compound, space group, functional, result, experiment
BaKB5O9, P21/c, DFT-PBE, cell parameter along the b axis 14.710 Å; c-axis length 8.661 Å; beta 104.46 °, -
calcium iridium oxide CaIrO3, Cmcm, DFT-r2SCAN, cell parameter along the b axis 9.776 Å; c-axis length 7.294 Å, "a = 3.147, b = 9.863, c = 7.299 Å (post-perovskite, Cmcm setting, quoted from earlier work, on the paper's own axes)"
orthorhombic ZnSb, -, DFT-r2SCAN, cell parameter along the b axis 7.740 Å; c-axis length 8.140 Å, "a = 6.218, b = 7.741, c = 8.115 Å (diffraction, on the paper's own axes)"
Pb2VO8Se2Cl, P21, DFT-r2SCAN, cell parameter along the b axis 5.299 Å; c-axis length 10.770 Å; beta 112.07 °, "a = 8.333, b = 5.317, c = 10.71 Å (single crystal, 293 K, single-crystal X-ray diffraction, on the paper's own axes)"
CrNaSi2O6 pyroxene, -, DFT-r2SCAN, cell parameter along the b axis 8.705 Å; c-axis length 5.277 Å; beta 107.70 °, "a = 9.579, b = 8.722, c = 5.267 Å (single crystal, 297 K, single-crystal X-ray diffraction, on the paper's own axes)"
PbAg7P3S12, P21/c, DFT-r2SCAN, cell parameter along the b axis 9.925 Å; c-axis length 21.338 Å; beta 119.00 °, -
inverse spinel Fe2NiO4, Imma, DFT-PBEsol, cell parameter along the b axis 5.856 Å; c-axis length 8.160 Å, -
MgFe2O4, Imma, DFT-PBE, cell parameter along the b axis 5.995 Å; c-axis length 8.345 Å, -
CrB-type NiZr, -, DFT-PBE, cell parameter along the b axis 9.997 Å; c-axis length 4.072 Å, "a = 3.262, b = 9.972, c = 4.103 Å (orthorhombic Cmcm, 300 K, powder XRD, on the paper's own axes)"
cesium vanadium oxide CsVO3, Pbcm, DFT-PBEsol, cell parameter along the b axis 12.161 Å; c-axis length 5.770 Å, "a = 5.393, b = 12.249, c = 5.786 Å (diffraction, on the paper's own axes)"